Calculated properties

NbSiAs in P4/nmm by PBEsol → computed E_gap 0.0 eV; vs expt.: band gap = 0 eV (a metal, no gap)
SnZn3Cu2Ni2 in R-3m by HSE06 → computed E_gap 0.0 eV
Pb3CsO6 in Cmcm by r2SCAN → computed E_gap 0.0 eV
HfSrN2 in P6_3/mmc by HSE06 → computed E_gap 1.4 eV
NaV3O8 in P21/m by r2SCAN+rVV10 → computed E_gap 2.3 eV
Mo7MnBa7NaO32 in P-4 by r2SCAN+rVV10 → computed E_gap 1.6 eV
Ta2SnO6 in P2_1/m by HSE06 → computed E_gap 3.6 eV
ZnPbTeO6 in P321 by r2SCAN → computed E_gap 0.5 eV
InBiBa2O6 in Fm-3m by r2SCAN → computed E_gap 0.1 eV
Ta2LaNaO7 in Imma by HSE06 → computed E_gap 3.3 eV
ScInAl2O6 in Pna21 by DD-RSH-CAM with spin-orbit coupling → computed E_gap 6.8 eV
Al3Ga4Zn3Ge3N13 in P2_1 by HSE06 → computed E_gap 3.6 eV